Simulation summary

TiSn2S5Se (P3m1) by r2SCAN+D3(BJ) (remark: without LO-TO splitting) → maximum zone-center phonon frequency (no LO-TO splitting) 373 cm-1
perovskite LiNiH3 by MS1 → heat of formation -0.3 eV/atom
Cu2 Hg1 Se4 Si1 (I-42m, No. 121), -3% biaxial strain in the (001) plane by PET-OMAD-S (machine-learned potential) → volume per atom 22 Å³/atom
Se1 Si2 Te1 Zr2 (P4mm, No. 99), -2% biaxial strain in the (110) plane by DFT-r2SCAN → a-axis length 3.606 angstrom, unit-cell parameter c 9.322 angstrom, density ρ 6.101 g/cc, mean nearest-neighbour (NN) spacing 2.690 angstrom, minimum first-shell distance around Zr 2.720 angstrom, first-shell Zr bond distance (max.) 2.938 angstrom
Ru2 Si2 Yb1 (I4/mmm, No. 139) by DFT-PBEsol → D(E) averaged from about 0.4 eV below to about 0.4 eV above E_F 3.220 states/eV per atom
Cu2 In1 Mg1 (P4/mmm, No. 123) by vdW-DF-cx → D(E) averaged from about 0.2 eV below to about 0.2 eV above E_F 0.278 states/eV per atom, mean Fermi velocity ⟨v_F⟩ 10.48 10⁵ m/s
O6 Sr2 Ti1 Zr1 (Pm, No. 6) by r2SCAN+D3(BJ)-ATM → heat of formation -3.4 eV/atom
Hf1 Si1 V1 (P4/nmm, No. 129) by MACE-MPA-0 (machine-learned potential) → volume per atom 16 Å³/atom
Al2 In1 Sb4 Ti1 (I-4, No. 82) by PET-OMat-S (machine-learned potential) → wavenumber of the lowest-lying optical phonon at the Brillouin zone centre (negative if imaginary) 49.11 cm-1
In4 S2 Se1 Te1 (Cm, No. 8) by PET-OMat-S+D3(BJ) (machine-learned potential) → arithmetic mean of the Voigt and Reuss shear moduli 13.04 GPa, E_VRH 33.64 GPa, highest Γ-point phonon frequency of the simulation cell 276.7 cm-1, polycrystalline Poisson's ratio ν (Hill average) 0.289
Hf1 O4 Sc1 Ti2 (P2/m, No. 10) by DFT-r2SCAN → D(E) averaged from about 0.2 eV below to about 0.2 eV above E_F 0.532 states/eV per atom
InGaOSe2 (Cc) by DFT-HSE06 → calculated min. direct gap 2.382 eV
C1 Hf1 Se1 Zr1 (P-6m2, No. 187), on the lattice of HfZrCS by DFT-HSE06 → D(E) averaged from about 0.2 eV below to about 0.2 eV above E_F 0.139 states/eV per atom
As1 Cu3 S4 (P-43m, No. 215), +1.6% biaxial strain in the (001) plane by DFT-PBEsol → calculated bandgap energy 0.0 eV; vs observed: unstrained As1 Cu3 S4 (phase not stated): band gap = 1.24 eV (298 K)
In2Ga2AsP3 (Pm) by DFT (LDA) (remark: doubtful: it includes the strain energy of another functional's geometry) → heat of formation -0.3 eV/atom
Mo2AlC (R-3m) by DFT-r2SCAN → volume per atom 13 Å³/atom
As1 Cd1 Pb1 Sb1 (Cc, No. 9) by SevenNet-0 (machine-learned potential) → volume per atom 35 Å³/atom
In2 S1 (P-3m1, No. 164) by r2SCAN+D3(BJ) → calculated bandgap energy 0.0 eV
CoPt2 (Immm) by PET-OMat-S (machine-learned potential) → wavenumber of the lowest-lying optical phonon at the Brillouin zone centre (negative if imaginary) 94.95 cm-1
Al1 As1 In3 P3 (Pmm2, No. 25) by r2SCAN0 → calculated min. direct gap 2.447 eV
4H(a)-TaSe2, -2% biaxial strain in the (0001) plane by r2SCAN+D3(BJ) → (0001) out-of-plane strain 0.594 %
Mn1 Sn1 Te4 Tl2 (I-42m, No. 121) by CAM-B3LYP → volume per atom 36 Å³/atom; vs observed: volume = 31.72 Å³/atom (175 K, diffraction)
TaIrSi2 (Pmc21) by DFT-PBEsol → D(E) averaged from about 0.2 eV below to about 0.2 eV above E_F 0.320 states/eV per atom, arithmetic mean of the Voigt and Reuss shear moduli 63.74 GPa, E_VRH 173.7 GPa, polycrystalline Poisson's ratio ν (Hill average) 0.363, longitudinal sound velocity v_l (polycrystalline) 4.886 km s⁻¹, polycrystalline transverse sound velocity 2.268 km s⁻¹
Au1 La1 Sn1 (P6_3mc, No. 186) by PET-MAD-S 1.6 (machine-learned potential) → heat of formation -0.9 eV/atom
Nb1 O4 Ti1 (I-4m2, No. 119), -2% uniaxial strain along [001] by DFT-HSE06 → largest local magnetic moment (spin contribution) 0.576 μ_B
WCo (Pmma) by DFT (LDA) → volume per atom 12 Å³/atom
Rh5 Ti1 (Cmmm, No. 65) by DFT-PBEsol → D(E) averaged from about 0.2 eV below to about 0.2 eV above E_F 1.071 states/eV per atom
Co1 Ge1 La2 (R3m, No. 160) by DFT (LDA) → volume per atom 27 Å³/atom
bcc SF6, at 4 GPa by HSE06+D3 (remark: without LO-TO splitting) → maximum zone-center phonon frequency (no LO-TO splitting) 915 cm-1
Ge1 Si7 (I-42m, No. 121), +3% biaxial strain in the (001) plane by HSE03 → calculated bandgap energy 0.5 eV
Hf3Ni2IrCu3Al3 (Imm2) by DFT-HSE06 → calculated bandgap energy 0.0 eV
ZrV4W (F-43m), at 3 GPa by DFT-HSE06 → volume per atom 15 Å³/atom